{"formula": "InAl5", "sg": "P2/m, monoclinic", "xc": "DFT (PBE)", "atomic volume [A^3/atom]": 18.4}
{"formula": "Fe2PCl", "sg": "P4mm, tetragonal", "xc": "rev-vdW-DF2", "remark": "doubtful", "atomic volume [A^3/atom]": 16.1}
{"formula": "ordered InP0.5Sb0.5", "sg": "R3m, rhombohedral", "xc": "DFT-LDA", "atomic volume [A^3/atom]": 29.4}
{"formula": "Te2TiO6", "sg": "P2_1/c, monoclinic", "xc": "DFT (PBEsol)", "atomic volume [A^3/atom]": 16.1}
{"formula": "GeAsSe", "sg": "Pnna, orthorhombic", "xc": "PET-OMAD-S+D3(BJ) (machine-learned potential)", "atomic volume [A^3/atom]": 23.2, "expt.": "volume 24.94 Å³/atom (diffraction)"}
{"formula": "scandium orthoaluminate", "sg": "R3c, rhombohedral", "xc": "SevenNet-0 (machine-learned potential)", "atomic volume [A^3/atom]": 10.1, "expt.": "ScAlO3 (Pnma): volume 9.30 Å³/atom (diffraction)"}
{"formula": "ordered Sn0.5Ge0.5", "sg": "P6_3mc, hexagonal", "xc": "PET-OMAD-S (machine-learned potential)", "atomic volume [A^3/atom]": 28.5}
{"formula": "Ta3WN4", "sg": "Imm2, orthorhombic", "xc": "MACE-MPA-0 (machine-learned potential)", "atomic volume [A^3/atom]": 10.6}
{"formula": "InBNP", "sg": "R3m, rhombohedral", "xc": "PET-OMat-S (machine-learned potential)", "atomic volume [A^3/atom]": 14.1}
{"formula": "Cs3AgO", "sg": "P63/mmc", "xc": "MACE-MPA-0 (machine-learned potential)", "atomic volume [A^3/atom]": 41.7}
{"formula": "rock-salt cadmium monosulfide", "xc": "PET-OMat-S (machine-learned potential)", "atomic volume [A^3/atom]": 20.9, "expt.": "CdS (F-43m): volume 24.81 Å³/atom (diffraction)"}
{"formula": "Al2NP", "sg": "P3m1", "xc": "PET-OMAD-S (machine-learned potential)", "atomic volume [A^3/atom]": 15.0}
{"formula": "K4NaCuSb2", "sg": "R-3m, rhombohedral", "xc": "DFT (PBEsol)", "atomic volume [A^3/atom]": 34.0}
{"formula": "Cu2Al3", "sg": "P-3m1, trigonal", "xc": "SevenNet-0 (machine-learned potential)", "atomic volume [A^3/atom]": 14.9}
{"formula": "L11 CoPt", "xc": "DFT (PBE)", "atomic volume [A^3/atom]": 13.6, "expt.": "CoPt (P4/mmm): volume 13.34 Å³/atom (diffraction)"}
{"formula": "Cd4HgTeSe4", "sg": "Cm, monoclinic", "xc": "DFT (PBEsol)", "atomic volume [A^3/atom]": 29.5}
{"formula": "CoNiGeSi", "sg": "Pmc2_1, orthorhombic", "xc": "DFT (r2SCAN)", "atomic volume [A^3/atom]": 12.4}
{"formula": "diamond cubic Si", "sg": "Fd-3m", "xc": "DFT (PBE)", "atomic volume [A^3/atom]": 20.4, "expt.": "volume 20.02 Å³/atom (diffraction)"}
{"formula": "TiCu6Ni", "sg": "Pmm2, orthorhombic", "xc": "EAM (force field)", "atomic volume [A^3/atom]": 12.5}
{"formula": "HfVO4", "sg": "I-4m2, tetragonal", "xc": "MACE-MPA-0 (machine-learned potential)", "atomic volume [A^3/atom]": 12.8}
{"formula": "Bi4TeSe2", "sg": "C2/m, monoclinic", "xc": "PET-OMAD-S+D3(BJ) (machine-learned potential)", "atomic volume [A^3/atom]": 29.2}
{"formula": "Au3Mg2Zn", "sg": "P-3m1, trigonal", "xc": "DFT (PBEsol)", "atomic volume [A^3/atom]": 16.5}
{"formula": "MnFe3Co4B4", "sg": "Amm2, orthorhombic", "xc": "PET-OMat-S (machine-learned potential)", "atomic volume [A^3/atom]": 8.8}
{"formula": "alpha-germanium(II) telluride", "sg": "R3m, rhombohedral", "xc": "DFT (PBEsol)", "atomic volume [A^3/atom]": 26.0, "expt.": "GeTe (Fm-3m): volume 27.27 Å³/atom (diffraction)"}